{"formula": "NbZr2C", "sg": "Cmcm", "case": "+2% biaxial strain in the (010) plane", "xc": "r2SCAN meta-GGA", "density of states N(E) averaged over approximately E_F ± 0.2 eV [states/eV per atom]": 0.857, "strain energy E_s [meV per atom]": 11.42, "mean in-plane stress σ_∥ (positive = tensile) [GPa]": 5.289}
{"formula": "MnNi2Al", "sg": "Fm-3m", "xc": "HISS", "calculated band-gap energy [eV]": 0.0}
{"formula": "Ba2Ga3Si", "sg": "P-6m2", "xc": "r2SCAN meta-GGA", "E_form [eV atom⁻¹]": -0.6}
{"formula": "Li2InGaTe4", "sg": "I-4", "xc": "r2SCAN+D3(BJ)", "cell volume per atom [A^3/atom]": 31}
{"formula": "NaCeSe2", "sg": "R-3m", "xc": "HSE06 hybrid DFT", "calculated band-gap energy [eV]": 2.9}
{"formula": "SrPtGa2Si", "sg": "I4mm", "xc": "DFT (PBEsol)", "room-temperature resistivity [μΩ cm]": 20}
{"formula": "Ga3AlN2Sb2", "sg": "Cmm2", "xc": "revTPSS", "density of states N(E) averaged over approximately E_F ± 0.2 eV [states/eV per atom]": 0.269}
{"formula": "TiNiAl4", "sg": "Amm2", "xc": "rMS-RPBEl", "density of states N(E) averaged over approximately E_F ± 0.2 eV [states/eV per atom]": 0.539}
{"formula": "Au3Si", "sg": "P63/mmc", "xc": "HSE06 hybrid DFT", "density of states N(E) averaged over approximately E_F ± 0.2 eV [states/eV per atom]": 0.286}
{"formula": "SnGe3S8", "sg": "P1", "xc": "HSE06 hybrid DFT", "calculated band-gap energy [eV]": 3.0}
{"formula": "YZnGa", "sg": "P63mc", "case": "at 4 GPa", "xc": "HSE12", "lowest zone-centre optic mode frequency (negative when imaginary) [cm-1]": 123.5}
{"formula": "FePd3", "sg": "I4/mmm", "xc": "HSE06 hybrid DFT", "calculated band-gap energy [eV]": 0.0, "measured": "FePd3 (Pm-3m): band gap 0 eV (a metal, no gap)"}
{"formula": "AuIrSe2", "sg": "R-3m", "xc": "HSE06 hybrid DFT", "calculated E_g (direct) [eV]": 2.215}
{"formula": "CsLiMgO2", "sg": "C2/m", "xc": "r2SCAN+D4", "cell volume per atom [A^3/atom]": 15}
{"formula": "Pd2AgSb", "sg": "Fm-3m", "xc": "HSE06 hybrid DFT", "calculated band-gap energy [eV]": 0.0}
{"formula": "Na2TiCrTe4", "sg": "P2/m", "xc": "HSE06 hybrid DFT", "cell volume per atom [A^3/atom]": 27}
{"formula": "monoclinic BaBiO3", "sg": "C2/m", "case": "+2% biaxial strain in the (001) plane, other dimensions held", "xc": "r2SCAN meta-GGA", "remark": "without LO-TO splitting", "highest-frequency Γ mode without LO–TO splitting [cm-1]": 485, "measured": "unstrained BaBiO3 (monoclinic distorted perovskite, C2/m): highest zone-centre phonon 570 cm⁻¹ (Raman scattering)"}
{"formula": "Nb4WMo3", "sg": "P4/mmm", "xc": "N12", "density of states N(E) averaged over approximately E_F ± 0.2 eV [states/eV per atom]": 0.650}
{"formula": "MgGa2Se2Te2", "sg": "P1", "xc": "DFT-LDA", "E_form [eV atom⁻¹]": -0.6}
{"formula": "ZnSnAs2", "sg": "P-4m2", "xc": "HSE06 hybrid DFT", "calculated E_g (direct) [eV]": 0.435, "relative energy vs. the I-42d polymorph [meV per atom]": 5.45, "measured": "ZnSnAs2 (I-42d): band gap 0.73 eV"}
{"formula": "Li5Cd4", "sg": "P-3m1", "xc": "DFT (PBEsol)", "room-temperature resistivity [μΩ cm]": 12}
{"formula": "CuHf3N4", "sg": "Pm-3m", "xc": "DFT (PBEsol)", "cell volume per atom [A^3/atom]": 11}
{"formula": "NbRh3Ga2", "sg": "P4/mmm", "xc": "DFT (PBEsol)", "cell volume per atom [A^3/atom]": 14}
{"formula": "NbW2CN2", "sg": "Cm", "xc": "r2SCAN+D3(BJ)-ATM", "cell volume per atom [A^3/atom]": 10}